compound & space group & system & functional & remark & magnetic moment per atom [μB/atom] & measured \\
\hline
Al$_{3}$PdMn$_{2}$ & P4/mmm & ferromagnetic order & MS-PBEl & - & 0.76 & - \\
Pt$_{3}$Co & Pm$\bar{3}$m & under biaxial strain of +2% in the (110) plane & AM05 & - & 0.73 & unstrained Co0.25Pt0.75 (Pm-3m): saturation moment per atom = 0.61 μB \\
CdNi$_{6}$Mn & P4/mmm & lattice parameters set to MnNi$_{6}$Zn values & PBEsol & - & 0.62 & - \\
BaVSe3 & Pm-3m & - & revTPSS & - & 0.23 & - \\
Ru$_{2}$MnMg & R$\bar{3}$m & under biaxial strain of -1.5% in the (0001) plane & r2SCAN & - & 0.00 & - \\
MnLa$_{2}$O$_{4}$ & Fmmm & - & PBEsol & doubtful: it relaxed to a cell whose proportions differ from the given one's by over 8% & 0.51 & - \\
V$_{2}$CaSe$_{4}$ & C2/m & - & PBEsol & - & 0.57 & - \\
VCo & Pm-3m & -1.5% uniaxial strain along [111] & v2-sregTM & - & 0.96 & - \\
ZnIrFeTi & F$\bar{4}$3m & uudd state & PBEsol & - & 0.00 & - \\
Co8NiAg & P3m1 & +2% biaxial strain in the (11-20) plane & r2SCAN & - & 1.49 & - \\
CuPtCo$_{5}$ & I4mm & shear strain of +1.5% between the [110] and [001] directions & PBEsol & - & 1.22 & - \\
PdPtFe$_{4}$ & F$\bar{4}$3m & under uniaxial strain of +1% in the [001] direction & r²SCAN+rVV10 & - & 1.99 & - \\
CoIrRu$_{4}$Si$_{2}$ & P$\bar{4}$m2 & lattice parameters set to Fe$_{4}$IrCoSi$_{2}$ values & LDA & - & 0.22 & - \\
Pd$_{4}$NiPt$_{5}$ & P4/mmm & - & LDA & - & 0.00 & - \\
PtCrF$_{6}$ & P$\bar{1}$ & ferromagnetic order & HSE06 & - & 0.25 & - \\
MnNiV2O7 & C2 & -3% uniaxial strain along [001] & r2SCAN & not the ground state & 0.64 & - \\